{"compound": "Ga1 In1 N1 Sb1", "space_group": "R3m, rhombohedral", "method": "MACE-MPA-0 (machine-learned potential)", "VRH shear modulus G [GPa]": 20.55, "isotropic Young's modulus in the Voigt–Reuss–Hill (VRH) scheme [GPa]": 54.84, "elastic stiffness constant C11 [GPa]": 79.51, "elastic stiffness constant C12 [GPa]": 39.21, "elastic stiffness constant C13 [GPa]": 39.73, "elastic stiffness constant C33 [GPa]": 102.9}
{"compound": "GeSi3O8", "space_group": "P2/m", "system": "on the lattice of SnSi3O8", "method": "MACE-MPA-0+D3(BJ) (machine-learned potential)", "VRH shear modulus G [GPa]": 160.3, "isotropic Young's modulus in the Voigt–Reuss–Hill (VRH) scheme [GPa]": 375.8, "isotropic Poisson ratio (VRH)": 0.172, "longitudinal sound speed in the polycrystalline material [km s⁻¹]": 9.597, "aggregate shear-wave velocity V_S [km s⁻¹]": 6.041, "elastic-constant Debye temperature T_D [K]": 952.7}
{"compound": "Ge1 Ni2 Pd1 Si4", "space_group": "Pm, monoclinic", "method": "PET-OMat-S (machine-learned potential)", "VRH shear modulus G [GPa]": 35.59, "isotropic Young's modulus in the Voigt–Reuss–Hill (VRH) scheme [GPa]": 97.66}
{"compound": "zincblende Si0.5Ge0.5", "space_group": "F-43m, cubic", "method": "r2SCAN+rVV10", "VRH shear modulus G [GPa]": 63.78, "isotropic Young's modulus in the Voigt–Reuss–Hill (VRH) scheme [GPa]": 153.6, "elastic stiffness constant C11 [GPa]": 150.4, "elastic stiffness constant C12 [GPa]": 54.40, "elastic stiffness constant C44 [GPa]": 77.14}
{"compound": "Co4 Fe3 Ge3 Ni2", "space_group": "P-3m1, trigonal", "method": "PET-OMat-S (machine-learned potential)", "VRH shear modulus G [GPa]": 27.02, "isotropic Young's modulus in the Voigt–Reuss–Hill (VRH) scheme [GPa]": 76.72, "elastic stiffness constant C11 [GPa]": 247.1, "elastic stiffness constant C12 [GPa]": 128.6, "elastic stiffness constant C13 [GPa]": 100.8, "elastic stiffness constant C33 [GPa]": 281.6}
{"compound": "Ge2 Pt1 Ru3 Si2", "space_group": "Amm2, orthorhombic", "method": "MACE-MPA-0 (machine-learned potential)", "VRH shear modulus G [GPa]": 69.73, "isotropic Young's modulus in the Voigt–Reuss–Hill (VRH) scheme [GPa]": 184.0, "isotropic Poisson ratio (VRH)": 0.320, "longitudinal sound speed in the polycrystalline material [km s⁻¹]": 5.079, "aggregate shear-wave velocity V_S [km s⁻¹]": 2.616, "elastic-constant Debye temperature T_D [K]": 359.7}
{"compound": "La2ScFeO6", "space_group": "R-3", "method": "PET-OMat-S (machine-learned potential)", "VRH shear modulus G [GPa]": 55.52, "isotropic Young's modulus in the Voigt–Reuss–Hill (VRH) scheme [GPa]": 146.3, "elastic stiffness constant C11 [GPa]": 246.0, "elastic stiffness constant C12 [GPa]": 113.4, "elastic stiffness constant C13 [GPa]": 66.22, "elastic stiffness constant C33 [GPa]": 227.9}
{"compound": "hexagonal YAlO3", "space_group": "P63/mmc", "method": "MACE-MPA-0+D3(BJ) (machine-learned potential)", "VRH shear modulus G [GPa]": 82.16, "isotropic Young's modulus in the Voigt–Reuss–Hill (VRH) scheme [GPa]": 213.5, "energy difference ΔE with respect to the R-3c phase [meV per atom]": 87.67}
{"compound": "ordered Cd0.5Zn0.5S", "space_group": "P3m1, trigonal", "method": "PET-OMat-S+D3(BJ) (machine-learned potential)", "VRH shear modulus G [GPa]": 21.56, "isotropic Young's modulus in the Voigt–Reuss–Hill (VRH) scheme [GPa]": 58.23, "elastic stiffness constant C11 [GPa]": 90.39, "elastic stiffness constant C12 [GPa]": 49.75, "elastic stiffness constant C13 [GPa]": 46.48, "elastic stiffness constant C33 [GPa]": 122.6}
{"compound": "ordered Al0.5Ga1.5O3", "space_group": "Cm, monoclinic", "method": "MACE-MPA-0+D3(BJ) (machine-learned potential)", "VRH shear modulus G [GPa]": 76.81, "isotropic Young's modulus in the Voigt–Reuss–Hill (VRH) scheme [GPa]": 199.9, "isotropic Poisson ratio (VRH)": 0.301, "longitudinal sound speed in the polycrystalline material [km s⁻¹]": 7.157, "aggregate shear-wave velocity V_S [km s⁻¹]": 3.817, "elastic-constant Debye temperature T_D [K]": 580.5}
{"compound": "rocksalt SnS", "space_group": "Fm-3m, cubic", "system": "on the lattice of SnSe", "expt.": "SnS (Pnma): shear modulus = 23.1 GPa (at room temperature, from the speeds of sound, on a sintered polycrystal); unstrained SnS (Pnma): Young's modulus = 39.6 GPa (ultrasonic pulse echo), Poisson's ratio = 0.251 (polycrystal, 97% dense, ultrasonic longitudinal and transverse speeds)", "method": "r2SCAN", "VRH shear modulus G [GPa]": 27.21, "isotropic Young's modulus in the Voigt–Reuss–Hill (VRH) scheme [GPa]": 65.64, "elastic stiffness constant C11 [GPa]": 87.60, "elastic stiffness constant C12 [GPa]": 12.04, "elastic stiffness constant C44 [GPa]": 21.80, "isotropic Poisson ratio (VRH)": 0.206}
{"compound": "ordered Na0.5Li0.5LaSe2", "space_group": "P4/mmm, tetragonal", "method": "PET-OMAD-S (machine-learned potential)", "VRH shear modulus G [GPa]": 19.32, "isotropic Young's modulus in the Voigt–Reuss–Hill (VRH) scheme [GPa]": 50.90, "elastic stiffness constant C11 [GPa]": 93.61, "elastic stiffness constant C12 [GPa]": 20.33, "elastic stiffness constant C13 [GPa]": 16.22, "elastic stiffness constant C33 [GPa]": 127.9}
{"compound": "chalcopyrite LiInSe2", "method": "PET-OMat-S (machine-learned potential)", "VRH shear modulus G [GPa]": 13.41, "isotropic Young's modulus in the Voigt–Reuss–Hill (VRH) scheme [GPa]": 35.14, "elastic stiffness constant C11 [GPa]": 40.57, "elastic stiffness constant C12 [GPa]": 23.30, "elastic stiffness constant C13 [GPa]": 26.66, "elastic stiffness constant C33 [GPa]": 44.69}
{"compound": "Au1 Cu1 Sn8", "space_group": "C222, orthorhombic", "method": "PET-OMat-S (machine-learned potential)", "VRH shear modulus G [GPa]": 10.69, "isotropic Young's modulus in the Voigt–Reuss–Hill (VRH) scheme [GPa]": 29.83}
{"compound": "rhombohedral Sb", "expt.": "shear modulus = 19 GPa, Young's modulus = 77.5 GPa, Poisson's ratio = 0.33 (293 K), longitudinal speed of sound = 3140 m/s (α-As type), transverse speed of sound = 1800 m/s (α-As type)", "method": "PET-MAD-S 1.6 (machine-learned potential)", "VRH shear modulus G [GPa]": 21.65, "isotropic Young's modulus in the Voigt–Reuss–Hill (VRH) scheme [GPa]": 53.58, "energy difference ΔE with respect to the Pm-3m phase [meV per atom]": -63.57, "isotropic Poisson ratio (VRH)": 0.237, "longitudinal sound speed in the polycrystalline material [km s⁻¹]": 3.138, "aggregate shear-wave velocity V_S [km s⁻¹]": 1.842}
{"compound": "Al6 Ti1 W1", "space_group": "C2/m, monoclinic", "method": "PET-OMat-S (machine-learned potential)", "VRH shear modulus G [GPa]": 89.49, "isotropic Young's modulus in the Voigt–Reuss–Hill (VRH) scheme [GPa]": 216.2, "isotropic Poisson ratio (VRH)": 0.208, "longitudinal sound speed in the polycrystalline material [km s⁻¹]": 6.766, "aggregate shear-wave velocity V_S [km s⁻¹]": 4.108, "elastic-constant Debye temperature T_D [K]": 543.1}
{"compound": "Co2 Ir1 Pd1 Si4", "space_group": "Pm, monoclinic", "method": "MACE-MPA-0 (machine-learned potential)", "VRH shear modulus G [GPa]": 73.54, "isotropic Young's modulus in the Voigt–Reuss–Hill (VRH) scheme [GPa]": 193.4}
{"compound": "Ag1 Mn2 Te4", "space_group": "Fd-3m, cubic", "method": "PET-OMat-S (machine-learned potential)", "VRH shear modulus G [GPa]": 12.28, "isotropic Young's modulus in the Voigt–Reuss–Hill (VRH) scheme [GPa]": 33.85, "elastic stiffness constant C11 [GPa]": 60.66, "elastic stiffness constant C12 [GPa]": 39.20, "elastic stiffness constant C44 [GPa]": 13.44, "isotropic Poisson ratio (VRH)": 0.378}
{"compound": "AlTaO4", "space_group": "I41/amd", "method": "PBEsol", "VRH shear modulus G [GPa]": 98.50, "isotropic Young's modulus in the Voigt–Reuss–Hill (VRH) scheme [GPa]": 262.0, "elastic stiffness constant C11 [GPa]": 486.8, "elastic stiffness constant C12 [GPa]": 110.4, "elastic stiffness constant C13 [GPa]": 162.9}
{"compound": "SnPb2C3", "space_group": "Imm2", "method": "PBEsol", "remark": "doubtful", "VRH shear modulus G [GPa]": 67.34, "isotropic Young's modulus in the Voigt–Reuss–Hill (VRH) scheme [GPa]": 167.4, "isotropic Poisson ratio (VRH)": 0.243, "longitudinal sound speed in the polycrystalline material [km s⁻¹]": 4.689, "aggregate shear-wave velocity V_S [km s⁻¹]": 2.733, "elastic-constant Debye temperature T_D [K]": 347.8}
{"compound": "Cd1 Pb6 Se7", "space_group": "R-3m, rhombohedral", "method": "MACE-MPA-0 (machine-learned potential)", "VRH shear modulus G [GPa]": 17.89, "isotropic Young's modulus in the Voigt–Reuss–Hill (VRH) scheme [GPa]": 47.43, "elastic stiffness constant C11 [GPa]": 65.14, "elastic stiffness constant C12 [GPa]": 35.26, "elastic stiffness constant C13 [GPa]": 35.31, "elastic stiffness constant C33 [GPa]": 65.94}
{"compound": "CdZnGa4O8", "space_group": "F-43m", "method": "GFN1-xTB (tight binding)", "VRH shear modulus G [GPa]": 30.25, "isotropic Young's modulus in the Voigt–Reuss–Hill (VRH) scheme [GPa]": 81.34, "elastic stiffness constant C11 [GPa]": 111.8, "elastic stiffness constant C12 [GPa]": 74.94, "elastic stiffness constant C44 [GPa]": 42.12, "isotropic Poisson ratio (VRH)": 0.345}
{"compound": "Bi2Te3", "space_group": "R-3m", "expt.": "shear modulus = 18 GPa (polycrystal, 300 K, resonant ultrasound), Young's modulus = 32.4 GPa (single crystal, bulk, nanoindentation), C11 = 68.47 GPa (single crystal, 300 K, sound velocity), C12 = 21.77 GPa (single crystal, 300 K), C13 = 27 GPa (280 K, ultrasound), C33 = 52 GPa (Brillouin scattering near the c axis)", "method": "GFN1-xTB (tight binding)", "VRH shear modulus G [GPa]": 20.56, "isotropic Young's modulus in the Voigt–Reuss–Hill (VRH) scheme [GPa]": 56.00, "elastic stiffness constant C11 [GPa]": 96.38, "elastic stiffness constant C12 [GPa]": 39.22, "elastic stiffness constant C13 [GPa]": 63.51, "elastic stiffness constant C33 [GPa]": 87.26}
{"compound": "Heusler LiNi2Sn", "method": "PET-OMat-S (machine-learned potential)", "VRH shear modulus G [GPa]": 22.33, "isotropic Young's modulus in the Voigt–Reuss–Hill (VRH) scheme [GPa]": 62.77, "elastic stiffness constant C11 [GPa]": 112.2, "elastic stiffness constant C12 [GPa]": 110.2, "elastic stiffness constant C44 [GPa]": 69.60, "isotropic Poisson ratio (VRH)": 0.406}
{"compound": "rocksalt NbN", "expt.": "shear modulus = 165 GPa (Voigt average of elastic constants measured by neutron scattering), Young's modulus = 400 GPa (sound velocity), C11 = 608 GPa (295 K, neutron scattering), C12 = 134 GPa (295 K, neutron scattering), C44 = 117 GPa (295 K, neutron scattering), Poisson's ratio = 0.26 (sound velocity)", "method": "PET-OMat-S (machine-learned potential)", "VRH shear modulus G [GPa]": 67.19, "isotropic Young's modulus in the Voigt–Reuss–Hill (VRH) scheme [GPa]": 186.0, "elastic stiffness constant C11 [GPa]": 543.3, "elastic stiffness constant C12 [GPa]": 130.2, "elastic stiffness constant C44 [GPa]": 24.12, "isotropic Poisson ratio (VRH)": 0.384}
{"compound": "ordered Sc0.8In0.2N", "space_group": "I4/m, tetragonal", "method": "PET-OMat-S+D3(BJ) (machine-learned potential)", "VRH shear modulus G [GPa]": 139.1, "isotropic Young's modulus in the Voigt–Reuss–Hill (VRH) scheme [GPa]": 338.7, "elastic stiffness constant C11 [GPa]": 376.2, "elastic stiffness constant C12 [GPa]": 110.2, "elastic stiffness constant C13 [GPa]": 113.5, "elastic stiffness constant C33 [GPa]": 372.9}
{"compound": "Nb1 Si4 Ti1 V2", "space_group": "Pmmm, orthorhombic", "method": "PET-MAD-S 1.6 (machine-learned potential)", "VRH shear modulus G [GPa]": 64.34, "isotropic Young's modulus in the Voigt–Reuss–Hill (VRH) scheme [GPa]": 168.2}
{"compound": "Cl7 Fe2 K3", "space_group": "I4/mmm, tetragonal", "method": "PET-OMat-S (machine-learned potential)", "VRH shear modulus G [GPa]": 10.42, "isotropic Young's modulus in the Voigt–Reuss–Hill (VRH) scheme [GPa]": 26.98, "elastic stiffness constant C11 [GPa]": 34.72, "elastic stiffness constant C12 [GPa]": 12.17, "elastic stiffness constant C13 [GPa]": 16.32, "elastic stiffness constant C33 [GPa]": 38.41}
{"compound": "KTlCl2", "space_group": "P-3m1", "method": "SevenNet-l3i5 (machine-learned potential)", "VRH shear modulus G [GPa]": 7.22, "isotropic Young's modulus in the Voigt–Reuss–Hill (VRH) scheme [GPa]": 18.87, "elastic stiffness constant C11 [GPa]": 22.70, "elastic stiffness constant C12 [GPa]": 10.87, "elastic stiffness constant C13 [GPa]": 12.23, "elastic stiffness constant C33 [GPa]": 32.74}
{"compound": "As1 In3 P2", "space_group": "P3m1, trigonal", "method": "PBE+D3(BJ)", "VRH shear modulus G [GPa]": 28.92, "isotropic Young's modulus in the Voigt–Reuss–Hill (VRH) scheme [GPa]": 74.89, "elastic stiffness constant C11 [GPa]": 105.8, "elastic stiffness constant C12 [GPa]": 41.81, "elastic stiffness constant C13 [GPa]": 34.81, "elastic stiffness constant C33 [GPa]": 113.1}
{"compound": "InGaAlP3", "space_group": "C222", "method": "MACE-MPA-0+D3(BJ) (machine-learned potential)", "VRH shear modulus G [GPa]": 39.19, "isotropic Young's modulus in the Voigt–Reuss–Hill (VRH) scheme [GPa]": 102.3, "highest Gamma-point phonon wavenumber of the calculated cell [cm-1]": 421.7, "ΔE relative to the Imm2 configuration [meV per atom]": 2.435}
{"compound": "Fe3CoNi8", "space_group": "P2/m", "method": "MEAM (force field)", "VRH shear modulus G [GPa]": 93.18, "isotropic Young's modulus in the Voigt–Reuss–Hill (VRH) scheme [GPa]": 240.2}